Calculated properties

TM run on full-Heusler MnCo2Si, +2.4% biaxial (001) strain at constant perpendicular cell length finished: net spin moment = 1.3 μ_B/atom [expt.: unstrained MnCo2Si (Fm-3m): saturation moment per atom 1.195 μB (single crystal, 5 K, SQUID magnetometry)]
LDA run on C6H14Cl4CoN2 (space group P2_1/c, monoclinic) finished: net spin moment = 0.1 μ_B/atom
r²SCAN run on Ni5Ag3 (space group Cmmm, orthorhombic), lattice parameters set to Ni5Cu3 values finished: net spin moment = 0.3 μ_B/atom
r²SCAN run on Pt7Ni4 (space group P-1), -1% biaxial strain in the (010) plane finished: net spin moment = 0.5 μ_B/atom